DFT results

TaNb2Si6 [C222] was studied in r2SCAN, where its cell volume per atom equals 14.5 Å³ per atom. Mg16AgAl12 [R3m] was studied in r2SCAN, where its cell volume per atom equals 19.5 Å³ per atom. Ac2ScMoO6 [P21/c] was studied in r2SCAN+U, where its cell volume per atom equals 14.0 Å³ per atom. Within r2SCAN+rVV10, RbNaPH [P3m1] is found to have a cell volume per atom of 24.4 Å³ per atom. KGaPo2 [I4/mcm] was studied in r2SCAN+rVV10, where its cell volume per atom equals 33.7 Å³ per atom. Within r2SCAN, NaTmMo2O8 [I-4] is found to have a cell volume per atom of 12.2 Å³ per atom. AgGe4Te5 [I4/mmm] was studied in r2SCAN+rVV10, where its cell volume per atom equals 25.6 Å³ per atom. Ca2AgAtO6 [R3] was studied in r2SCAN, where its cell volume per atom equals 14.4 Å³ per atom. niobium-germanium (Nb3Ge) [I-4] was studied in r2SCAN, where its cell volume per atom equals 17.5 Å³ per atom. In experiments on Nb3Ge (Pm-3n), the volume is 17.25 Å³/atom (diffraction). Cs2RbHfOF5 [I4mm] was studied in r2SCAN, where its cell volume per atom equals 21.2 Å³ per atom. Within r2SCAN, Y4Ni3Ga16 [P4/mmm] is found to have a cell volume per atom of 17.3 Å³ per atom. BiHfSbO6 [P-31c] was studied in r2SCAN, where its cell volume per atom equals 13.8 Å³ per atom. Within r2SCAN, Sc6GeSb2Se3 [C2/m] is found to have a cell volume per atom of 22.3 Å³ per atom. Within r2SCAN, kurgantaite (SrCaB5O9Cl·H2O) is found to have a cell volume per atom of 10.4 Å³ per atom. In experiments on SrCaB5O9Cl·H2O (P1), the volume is 10.34 Å³/atom (diffraction). Within r2SCAN+rVV10, CsCaPmBr6 [P-31c] is found to have a cell volume per atom of 40.6 Å³ per atom. Y3Cu2Ga [P4/mmm] was studied in r2SCAN, where its cell volume per atom equals 21.5 Å³ per atom. PdAg2Zn9 [P-1] was studied in r2SCAN, where its cell volume per atom equals 14.5 Å³ per atom. Pa3UN7 [Cmcm] was studied in r2SCAN, where its cell volume per atom equals 14.2 Å³ per atom. Within r2SCAN, ordered Hf0.5Ti0.5GeO4 [I-4m2] is found to have a cell volume per atom of 11.1 Å³ per atom. Ca2Ag3Zn4 [Fmmm] was studied in r2SCAN, where its cell volume per atom equals 19.8 Å³ per atom. Within r2SCAN, ScIr2Ga3 [Cmcm] is found to have a cell volume per atom of 16.5 Å³ per atom. K5Zr2F13 [C2/m] was studied in r2SCAN, where its cell volume per atom equals 16.9 Å³ per atom. YScNi [P21/m] was studied in r2SCAN, where its cell volume per atom equals 21.2 Å³ per atom. Within r2SCAN+rVV10, Gd4OsCl4 [C2/c] is found to have a cell volume per atom of 26.8 Å³ per atom.